Crystal & Space group & Case & Theory & Result & lab value \\
\hline
TaAg & P4/nmm & - & DFT-PBEsol & density of states within about 0.2 eV of the Fermi level 0.823 states/eV per atom; mean Fermi velocity 4.003 10⁵ m/s & - \\
4H-Ge & No. 194 & initial space group P63/mmc & Tersoff (force field) & shear modulus (Hill average) 58.07 GPa; Young's modulus (Hill average) 138.8 GPa; elastic constant C11 156.6 GPa; elastic constant C12 39.41 GPa; elastic constant C13 31.24 GPa; elastic constant C33 164.9 GPa & Ge (Fd-3m): shear modulus 55.3 GPa; Ge (cubic, Fd-3m): Young's modulus 130.3 GPa (298 K) \\
CHfNZr & No. 156 & under uniaxial strain of -1.2% in the [1-100] direction & PET-OMat-S (machine-learned potential) & volume 12.3 Å³ per atom & - \\
GeNiSiTi & No. 6 & under uniaxial strain of +1% in the [100] direction & DFT-PBE & density of states within about 0.2 eV of the Fermi level 0.619 states/eV per atom; energy relative to the unstrained cell 0.691 meV/atom; uniaxial stress, positive in tension 1.568 GPa & - \\